Calculated properties

NiInCr4S8 [F-43m, cubic] by r²SCAN → maximum spin moment within an atomic sphere 2.73 μ_B
Ba2Y2CuPtO8 [Pnma, orthorhombic] by r2SCAN+U → maximum spin moment within an atomic sphere 0.67 μ_B, ΔE (lowest non-altermagnetic order minus lowest altermagnetic order) -0.7 meV per magnetic atom
Am2TiVO6 [C2/m, monoclinic] by r2SCAN+U → maximum spin moment within an atomic sphere 5.77 μ_B
Zr3Co2Pd [P4/mmm, tetragonal] by r²SCAN → maximum spin moment within an atomic sphere 1.57 μ_B
UPdCu4 [F-43m] by r²SCAN → maximum spin moment within an atomic sphere 2.11 μ_B
Cu2(OH)3Cl [P2_1/m, monoclinic] by r2SCAN+U+rVV10 → maximum spin moment within an atomic sphere 0.74 μ_B, ΔE (lowest non-altermagnetic order minus lowest altermagnetic order) -3.2 meV per magnetic atom
Sr3LaMn2Ti2O12 [P1, triclinic] by r2SCAN+U → maximum spin moment within an atomic sphere 3.17 μ_B
La5Co2Sb [I4/mcm, tetragonal] by r²SCAN → maximum spin moment within an atomic sphere 1.21 μ_B, ΔE (lowest non-altermagnetic order minus lowest altermagnetic order) -37 meV per magnetic atom
CeAlH6 [R-3m, rhombohedral] by r²SCAN → maximum spin moment within an atomic sphere 0.94 μ_B
BiIn2CrO6 [R3, rhombohedral] by r2SCAN+U → maximum spin moment within an atomic sphere 2.47 μ_B
AgGaCr4S8 [F-43m] by r²SCAN → maximum spin moment within an atomic sphere 2.74 μ_B, ΔE (lowest non-altermagnetic order minus lowest altermagnetic order) -49 meV per magnetic atom
Sc3Mg2In [P-3m1, trigonal] by r²SCAN → maximum spin moment within an atomic sphere 0.20 μ_B
PdZrF6 [Fm-3m] by r²SCAN → maximum spin moment within an atomic sphere 1.48 μ_B
V4Mn5Zn [P4/mmm, tetragonal] by r²SCAN → maximum spin moment within an atomic sphere 3.31 μ_B
ammineite (Cu(NH3)2Cl2) by r2SCAN+U+rVV10 → maximum spin moment within an atomic sphere 0.64 μ_B
CsTlRu2O8 [C2/m, monoclinic] by r²SCAN → maximum spin moment within an atomic sphere 0.38 μ_B
HgH2F5 [P1, triclinic] by r2SCAN+rVV10 → maximum spin moment within an atomic sphere 0.32 μ_B
NbVO4 [C2/c, monoclinic] by r2SCAN+U → maximum spin moment within an atomic sphere 1.49 μ_B
Y2Co5Cu5 [Pmmm, orthorhombic] by r²SCAN → maximum spin moment within an atomic sphere 1.77 μ_B
Ca2RuO4 [Pbca, orthorhombic] by r²SCAN → maximum spin moment within an atomic sphere 1.10 μ_B, avg. spin splitting (VBM − 1 eV to VBM) 0.001 eV, mean spin splitting ⟨ΔEs⟩ of the empty bands (lowest 1 eV) 0.006 eV, ΔE (lowest non-altermagnetic order minus lowest altermagnetic order) 0.5 meV per magnetic atom [experimental value: ordered moment = 1.3 μB (S-Pbca (insulating), for Ru, neutron powder diffraction)]
CrFeAs4 [P2/m, monoclinic] by r²SCAN → maximum spin moment within an atomic sphere 2.51 μ_B
WCr2Al [Imm2, orthorhombic] by r²SCAN → maximum spin moment within an atomic sphere 2.08 μ_B
K3NpSe4 [P2/c, monoclinic] by r2SCAN+rVV10 → maximum spin moment within an atomic sphere 2.66 μ_B
MoCr5Rh6 [P2/m, monoclinic] by r²SCAN → maximum spin moment within an atomic sphere 2.95 μ_B
Li3RuCl8 [C222, orthorhombic] by r²SCAN → maximum spin moment within an atomic sphere 1.67 μ_B
CuNiCo4S8 [F-43m, cubic] by r²SCAN → maximum spin moment within an atomic sphere 0.75 μ_B
Y5Tc2O12 [C2/m, monoclinic] by r²SCAN → maximum spin moment within an atomic sphere 0.90 μ_B
Sr2Mn3As2O2 [I4/mmm, tetragonal] by r²SCAN → maximum spin moment within an atomic sphere 3.87 μ_B [experimental value: ordered moment = 3.5 μB (for Mn, 4 K, neutron powder diffraction)]
RaSrMn2O6 [P63/mmc] by r2SCAN+U → maximum spin moment within an atomic sphere 2.57 μ_B, ΔE (lowest non-altermagnetic order minus lowest altermagnetic order) -52 meV per magnetic atom
PuVCl5 [P2_1/m, monoclinic] by r2SCAN+U+rVV10 → maximum spin moment within an atomic sphere 4.68 μ_B
MoMnP [Pnma, orthorhombic] by r²SCAN → maximum spin moment within an atomic sphere 2.31 μ_B, avg. spin splitting (VBM − 1 eV to VBM) 0.077 eV, mean spin splitting ⟨ΔEs⟩ of the empty bands (lowest 1 eV) 0.058 eV, maximal spin polarization P of the charge current 15 %, ΔE (lowest non-altermagnetic order minus lowest altermagnetic order) 41 meV per magnetic atom
Zr3FeIr2ZnAl2 [Amm2, orthorhombic] by r²SCAN → maximum spin moment within an atomic sphere 2.32 μ_B